Si5Sn in R32 by PBEsol (remark: without LO-TO splitting) → highest phonon wavenumber at q = 0 (without LO–TO splitting) 308 1/cm
Ga in Cmce, P = 20 GPa by PBE (remark: without LO-TO splitting) → highest phonon wavenumber at q = 0 (without LO–TO splitting) 319 1/cm; vs experiment: Ga (Cmce) at ambient pressure: highest zone-centre phonon = 246 cm⁻¹ (Raman scattering)
γ-AlTi in P4/mmm, P = 6 GPa by PBEsol (remark: without LO-TO splitting) → highest phonon wavenumber at q = 0 (without LO–TO splitting) 339 1/cm
Zn2CdSb2 in P-3m1 by PBEsol (remark: without LO-TO splitting) → highest phonon wavenumber at q = 0 (without LO–TO splitting) 159 1/cm
CdCl2 in R-3m, uniaxially strained by +0.8% along [11-20] by PET-MAD-S 1.6+D3(BJ) (machine-learned potential) (remark: without LO-TO splitting) → highest phonon wavenumber at q = 0 (without LO–TO splitting) 234 1/cm
AlMo2Nb in P4/mmm by SevenNet-0 (machine-learned potential) (remark: doubtful: it relaxed to a cell whose proportions differ from the given one's by over 8%; without LO-TO splitting) → highest phonon wavenumber at q = 0 (without LO–TO splitting) 264 1/cm
BeNi in Pm-3m by PET-OMAD-S (machine-learned potential) (remark: without LO-TO splitting) → highest phonon wavenumber at q = 0 (without LO–TO splitting) 495 1/cm
sulvanite NbCu3Se4 in P-43m by PBEsol (remark: without LO-TO splitting) → highest phonon wavenumber at q = 0 (without LO–TO splitting) 316 1/cm
rhombohedral TiBaO3, uniaxially strained by -3% along [0001] by PBEsol (remark: without LO-TO splitting) → highest phonon wavenumber at q = 0 (without LO–TO splitting) 492 1/cm; vs experiment: unstrained TiBaO3 (R3m): highest zone-centre phonon = 522 cm⁻¹ (single crystal, Raman scattering)
AlAu2Hf in Fm-3m by PBEsol (remark: without LO-TO splitting) → highest phonon wavenumber at q = 0 (without LO–TO splitting) 199 1/cm
Li5Ba in P6/mmm by LDA (remark: without LO-TO splitting) → highest phonon wavenumber at q = 0 (without LO–TO splitting) 340 1/cm
C in Fd-3m, uniaxially strained by +1.6% along [001] by MEAM (force field) (remark: without LO-TO splitting) → highest phonon wavenumber at q = 0 (without LO–TO splitting) 747 1/cm; vs experiment: unstrained C (diamond, Fd-3m): highest zone-centre phonon = 1332 cm⁻¹ (single crystal, Raman)
NaS4I in I4_1/amd by MACE-MPA-0 (machine-learned potential) (remark: without LO-TO splitting) → highest phonon wavenumber at q = 0 (without LO–TO splitting) 600 1/cm
NbTa2CN2 in P3m1 by SevenNet-0 (machine-learned potential) (remark: without LO-TO splitting) → highest phonon wavenumber at q = 0 (without LO–TO splitting) 664 1/cm
NbTiN in P3m1 by PET-OMat-S (machine-learned potential) (remark: without LO-TO splitting) → highest phonon wavenumber at q = 0 (without LO–TO splitting) 551 1/cm
zircon-type ScAsO4 in I4_1/amd by PBEsol (remark: without LO-TO splitting) → highest phonon wavenumber at q = 0 (without LO–TO splitting) 884 1/cm